First-principles data

Task: estimate the DFT (LDA) result for Zr4TiIn (#123).
Answer: volume 20.4 Å³ per atom

Q: What does DFT (PBEsol) give for SrMgRh2Ge2 (#164)?
A: The volume is 19.0 Å³ per atom.

Task: estimate the PBEsol0 result for RbCrS2 (#160) ((10-10)-plane biaxial strain: +1%).
Answer: volume 21.1 Å³ per atom

Task: estimate the MACE-MPA-0 (machine-learned potential) result for L10 CoPt (ε_[110] = +2.4%, uniaxial).
Answer: volume 13.6 Å³ per atom
Experiment gives unstrained CoPt (P4/mmm) a volume of 13.34 Å³/atom (diffraction).

Task: estimate the PET-OMAD-S (machine-learned potential) result for fergusonite yttrium orthoniobate (#15).
Answer: volume 12.1 Å³ per atom
Experiment gives it a volume of 12.36 Å³/atom (diffraction).

Task: estimate the hybrid DFT (HSE06) result for LiAgZnSiSe3Te (#1).
Answer: volume 24.9 Å³ per atom

Q: What does PET-MAD-S 1.6 (machine-learned potential) give for Ga2Al2Bi3Sb (C2)?
A: The volume is 31.5 Å³ per atom.

Task: estimate the optB88-vdW result for CsCdYF6 (#149).
Answer: volume 21.3 Å³ per atom